Simulation summary

Si4C3Ge (R3m) by rev-vdW-DF2 => cell volume per atom 13.3 A^3/atom
CaLa2S4 (I-42d), -2% biaxial strain in the (001) plane by SevenNet-0 (machine-learned potential) => cell volume per atom 22.9 A^3/atom
Ge2Si5C (Pmm2) by PET-OMat-S (machine-learned potential) => cell volume per atom 18.3 A^3/atom
Y2GeO5 (C2/c), +1.2% biaxial strain in the (100) plane by DFT (PBEsol) => cell volume per atom 14.1 A^3/atom; vs lab value: unstrained Y2GeO5 (C2/c): volume 14.09 Å³/atom (300 K, diffraction)
1T-TaS2 (P-3m1) by DFT-LDA => cell volume per atom 17.8 A^3/atom; vs lab value: TaS2 (Fmm2): volume 35.06 Å³/atom (diffraction)
CdTe, ε_[111] = -1.5%, uniaxial by PET-MAD-S 1.6 (machine-learned potential) => cell volume per atom 35.0 A^3/atom; vs lab value: unstrained CdTe (F-43m): volume 34.01 Å³/atom (diffraction)
Rh2NiAgAl12 (I4/mmm), at p = 8 GPa by r2SCAN meta-GGA => cell volume per atom 14.1 A^3/atom
Ba2TiSnO6 (P4/mmm), (001) biaxial strain, ε = +0.8% by r2SCAN meta-GGA => cell volume per atom 13.6 A^3/atom
K5NaS3 (P-62m) by PET-MAD-S 1.6+D3(BJ) (machine-learned potential) => cell volume per atom 31.0 A^3/atom
CdZnS2 (P-4m2), (110) biaxial strain, ε = +0.5% by RPBE => cell volume per atom 24.3 A^3/atom
Cd7S6Se (R3m), (0001) biaxial strain, ε = -1% by PET-OMAD-S (machine-learned potential) => cell volume per atom 24.9 A^3/atom
SnGeSi (Imm2) by DFT (PBE) => cell volume per atom 26.5 A^3/atom
Mn3Co3Sn2 (P-4m2), (001) biaxial strain, ε = -1.6% by DFT (PBEsol) => cell volume per atom 13.1 A^3/atom
Ni3Cu3Al2 (R3m), at p = 3 GPa by DFT (PBEsol) => cell volume per atom 11.3 A^3/atom
TaW4C5 (P-6m2), (0001) biaxial strain, ε = +1.5% by SevenNet-l3i5 (machine-learned potential) => cell volume per atom 10.9 A^3/atom
BaSrHf2O6 (P4/mmm) by SevenNet-l3i5 (machine-learned potential) => cell volume per atom 14.5 A^3/atom
Zr2Ti2Si3Ge (Pm) by DFT (PBEsol) => cell volume per atom 16.2 A^3/atom
Fe (Im-3m) by r2SCAN meta-GGA (remark: doubtful) => cell volume per atom 11.8 A^3/atom; vs lab value: volume 11.78 Å³/atom (diffraction)
Sn3Si3CGe5 (P3m1) by optB88-vdW => cell volume per atom 23.8 A^3/atom
Cd3B2Sn3C2 (P-6m2), (0001) biaxial strain, ε = +1.6% by SevenNet-l3i5 (machine-learned potential) => cell volume per atom 18.6 A^3/atom
Gd3Ag4Ge (I4/mcm) by PBE+U => cell volume per atom 23.8 A^3/atom
LaAgOS (P4/nmm) by DFT (PBE) => cell volume per atom 19.0 A^3/atom; vs lab value: volume 18.74 Å³/atom (diffraction)
MoFeNi2P2 (Amm2), (001) biaxial strain, ε = +1% by SevenNet-0 (machine-learned potential) => cell volume per atom 11.9 A^3/atom
InGaAlSb3 (P3m1) by SevenNet-l3i5 (machine-learned potential) => cell volume per atom 32.3 A^3/atom
HgZn3S3Se (P3m1) by PET-OMat-S (machine-learned potential) => cell volume per atom 22.7 A^3/atom
YRe2SiC (Cmcm), ε_[001] = +1%, uniaxial by r2SCAN meta-GGA => cell volume per atom 15.6 A^3/atom
Pb3Zn2SeTe4 (C2/m) by DFT (PBEsol) => cell volume per atom 29.9 A^3/atom
BePdF6 (R-3), -3.6% biaxial strain in the (0001) plane by SevenNet-l3i5 (machine-learned potential) => cell volume per atom 9.9 A^3/atom
Cd2TeSe (Cm), -1.5% uniaxial strain along [010] by bond-order (force field) => cell volume per atom 30.5 A^3/atom
Cu3In2AlO6 (C2/m), +1% uniaxial strain along [100] by CHGNet 0.3.0 (machine-learned potential) => cell volume per atom 12.8 A^3/atom
HfRuN2 (P-6m2) by DFT (PBEsol) => cell volume per atom 10.7 A^3/atom
ZnCrF6 (R-3) by DFT (PBEsol) => cell volume per atom 12.0 A^3/atom